DFT results

* BaCd2P2 (P-3m1), -2.4% biaxial strain in the (0001) plane, other dimensions held: PW91 calculated band gap 0.79 eV [lab value: unstrained BaCd2P2 (P-3m1): band gap = 1.51 eV (extrapolated with Varshni's formula, for 0 K, by photoluminescence)]
* ordered In<sub>0.125</sub>Ga<sub>0.875</sub>P (P3m1, no. 156), +3% biaxial strain in (0001), no Poisson relaxation: HSE06@PBE calculated band gap 1.40 eV
* Pb<sub>2</sub>Pd (I4/mcm, no. 140), +1% biaxial strain in (001), no Poisson relaxation: PET-OMat-S (machine-learned potential) energy relative to the unstrained cell 1.972 meV/atom, mean in-plane stress, positive in tension 1.244 GPa
* Pb<sub>5</sub>S<sub>4</sub>Se<sub>2</sub>Sn (P1, no. 1), +0.5% (001) biaxial strain: PBEsol volume 26.5 Å³/atom
* AlLiP<sub>3</sub>Ta (Ama2, no. 40): PBEsol volume 19.3 Å³/atom
* Ca<sub>2</sub>O<sub>6</sub>Pd<sub>3</sub>Sr (Cmmm, no. 65): PBE density 5.955 g/cm³, mean distance to the nearest neighbour 2.169 Å, lattice constant a 5.739 Å, lattice constant b 17.21 Å, lattice constant c 3.293 Å, mean distance from the Pd site to its 4 nearest neighbours 2.030 Å
* Au<sub>3</sub>BiIn (P2/m, no. 10), -3% (001) biaxial strain: PBEsol mean in-plane stress, positive in tension -1.310 GPa
* HfZrTi2Si4 (Pm), +0.5% biaxial strain in the (001) plane: PBE lattice constant a 5.189 Å, lattice constant b 3.737 Å, lattice constant c 6.754 Å, density 6.059 g/cm³, mean distance to the nearest neighbour 2.553 Å, shortest distance from Hf to its first shell of neighbours 2.680 Å